Within LDA, Heusler TiRu2Al in Fm-3m is found to have a mean atomic volume of 13.4 A^3/atom. When unstrained BaF2 (Fm-3m) is measured, the volume is 19.86 Å³/atom (diffraction). cubic BaF2 in Fm-3m (+1.5% uniaxial strain along [110]) was studied in PET-OMAD-S (machine-learned potential), where its mean atomic volume equals 19.5 A^3/atom. In experiments on Al (Fm-3m), the volume is 16.41 Å³/atom (diffraction). Within PBEsol, Al in Fm-3m is found to have a mean atomic volume of 16.2 A^3/atom. Experiment gives LiIrGa2 (Fm-3m) at ambient pressure a volume of 13.53 Å³/atom (diffraction). Within PBEsol, LiIrGa2 in Fm-3m (at 6 GPa) is found to have a mean atomic volume of 13.1 A^3/atom. trigonal zirconium titanium nitride (Zr₂TiN₃) in P3̄m1 was studied in PBE, where its mean atomic volume equals 11.3 A^3/atom. Experiment gives AgBr (Fm-3m) a volume of 24.07 Å³/atom (diffraction). B3 AgBr was studied in MACE-MPA-0 (machine-learned potential), where its mean atomic volume equals 31.7 A^3/atom. Within PBEsol, rhombohedral BeZnSeTe in R3m ([0001] axis strained uniaxially by +3%) is found to have a mean atomic volume of 22.5 A^3/atom. Experiment gives unstrained La (Fm-3m) a volume of 37.03 Å³/atom (diffraction). Within PET-MAD-S 1.6 (machine-learned potential), hexagonal close-packed La (under biaxial strain of -1.5% in the (101̄0) plane) is found to have a mean atomic volume of 36.0 A^3/atom. Within PBEsol, cubic beryllium zinc sulfide (BeZn₃S₄) in P4̄3m is found to have a mean atomic volume of 17.9 A^3/atom. When Ca (Fm-3m) is measured, the volume is 43.63 Å³/atom (299 K, diffraction). α-Ca was studied in PBE, where its mean atomic volume equals 40.1 A^3/atom. Measurements on AuGa2 (Fm-3m) at ambient pressure find a volume of 18.57 Å³/atom (diffraction). Within r²SCAN, AuGa2 in Fm-3m (at 5 GPa) is found to have a mean atomic volume of 18.0 A^3/atom. Within PET-MAD-S 1.6 (machine-learned potential), GeSi2 in I-4m2 is found to have a mean atomic volume of 21.0 A^3/atom. Pb3STe2 in P-3m1 was studied in revTPSS, where its mean atomic volume equals 31.3 A^3/atom. In the lab, ZnSe (F-43m) shows a volume of 22.55 Å³/atom (diffraction). zinc-blende ZnSe in F4̄3m was studied in r²SCAN, where its mean atomic volume equals 22.7 A^3/atom. Within PBEsol, ScAlN2 in P4/nmm (+1.6% biaxial strain in the (001) plane) is found to have a mean atomic volume of 10.1 A^3/atom. When SiC (F-43m) at ambient pressure is measured, the volume is 10.35 Å³/atom (diffraction). 3C-SiC in F4̄3m (under 10 GPa) was studied in GFN1-xTB (tight binding), where its mean atomic volume equals 10.8 A^3/atom. 2H-SnS₂ (under biaxial strain of -3% in the (0001) plane) was studied in PBE+D3(BJ), where its mean atomic volume equals 21.7 A^3/atom. Experiment gives unstrained W (Im-3m) a volume of 15.85 Å³/atom (298 K, diffraction). Within PBEsol, W in Im-3m (+1% biaxial strain in the (111) plane) is found to have a mean atomic volume of 15.9 A^3/atom. Within PBEsol, LuRu2Sn in Fm-3m is found to have a mean atomic volume of 16.9 A^3/atom. Within r²SCAN, orthorhombic TiMo₃ intermetallic in Cmmm is found to have a mean atomic volume of 15.8 A^3/atom. When unstrained Mg3Sb2 (P-3m1) is measured, the volume is 26.18 Å³/atom (diffraction). Within r²SCAN, trigonal magnesium antimonide (Mg₃Sb₂) in P3̄m1 ([112̄0] axis strained uniaxially by -0.5%) is found to have a mean atomic volume of 26.1 A^3/atom. Measurements on CdO (Fm-3m) at ambient pressure find a volume of 12.94 Å³/atom (diffraction). cubic cadmium oxide (CdO) in Fm3̄m (under 2 GPa) was studied in PBEsol, where its mean atomic volume equals 12.9 A^3/atom. As measured, CdS (P63mc) has a volume of 25.12 Å³/atom (diffraction). Within PBEsol, wurtzite CdS is found to have a mean atomic volume of 24.8 A^3/atom. Measurements on unstrained AlN (P63mc) find a volume of 10.43 Å³/atom (diffraction). wurtzite AlN (under biaxial strain of +4.5% in the (0001) plane) was studied in r²SCAN, where its mean atomic volume equals 11.0 A^3/atom.